crystal  space group  functional  density [g/cm^3]  mean nearest-neighbour distance [angstrom]  a-axis lattice constant [angstrom]  d_min(Ba–any atom) [angstrom]  measured
cubic BaCl2  #225  PBE+D3(BJ)  3.549  3.163  7.304  3.163  a = 7.34 Å (diffraction); BaCl2 (Pnma): density 3.9 g/cm³ (given as relative density)